According to r²SCAN+rVV10, LiYZnTe3 [Cmc21] has a cell volume per atom of 30.2 Å³ per atom. At the r2SCAN level, BeTiO3 [R-3c] shows a cell volume per atom of 9.0 Å³ per atom. According to HSE06, CaAgAs [P-62m] has a cell volume per atom of 21.6 Å³ per atom. In the lab, CaAgAs (P-62m) shows a volume of 21.32 Å³/atom (diffraction). According to r2SCAN, K2NbVO6 [Amm2] has a cell volume per atom of 12.8 Å³ per atom.